Computed values

elpasolite InAgCs$_2$Cl$_6$; GGA-PBE (remark: doubtful: it includes the strain energy of another functional's geometry); formation enthalpy: -1.4 eV per atom
Na$_4$O$_{12}$I$_3$Br (R3, #146); MACE-MPA-0 (machine-learned potential); formation enthalpy: -1.0 eV per atom
SnSi5Ge5C (Pm); GGA-PBEsol; unit-cell edge length a: 6.649 Å; unit-cell parameter b: 3.826 Å; lattice constant c: 9.525 Å
NiCoSi$_4$ (R$\bar{3}$m, #166), neutral Si-on-Ni antisite, 24-atom supercell; GGA-PBE; mean outward displacement of first-shell atoms from the defect site: 0.093 Å; largest host-atom relaxation distance: 0.096 Å
LaRbO$_2$ (11$\bar{2}$0) (R$\bar{3}$m, #166), film thickness 5.6 Å; SevenNet-0 (machine-learned potential); E$_{surf}$: 0.8 J m-2
PdTiSi$_2$ (100) (Pmn2$_1$, #31), film thickness 3.9 Å; GGA-PBE; vacuum work function: 4.6 eV
β-InSe (P6$_3$/mmc, #194), nanosheet, thickness of 2 layers; PBE+D3(BJ); calculated band-gap energy: 1.1 eV [measured: bulk InSe (P63/mmc): band gap = 1.28 eV]
W$_3$S$_4$Se$_2$ (Cm, #8); GFN1-xTB (tight binding); Voigt–Reuss–Hill shear modulus: 43.05 GPa; Hill-averaged Young's modulus: 104.8 GPa; Poisson's ratio (Voigt–Reuss–Hill average): 0.217
Ag$_5$PS$_4$ (Cmc2$_1$, #36); LDA; average electron effective mass: 0.24 mₑ
A-type Y$_2$O$_3$, neutral H interstitial, +1% biaxial (0001) strain, 30-atom supercell, O-rich conditions; GGA-PBEsol (remark: doubtful: it includes the strain energy of another functional's geometry); energy of formation: 2.1 eV
Bi2O3 (P-421c), (001) surface, 5.5 Å film; GGA-PBEsol; ionization potential (IP): 6.5 eV
BiTaSe4 (P2/m); PBE+D3(BJ); formation enthalpy: -0.5 eV per atom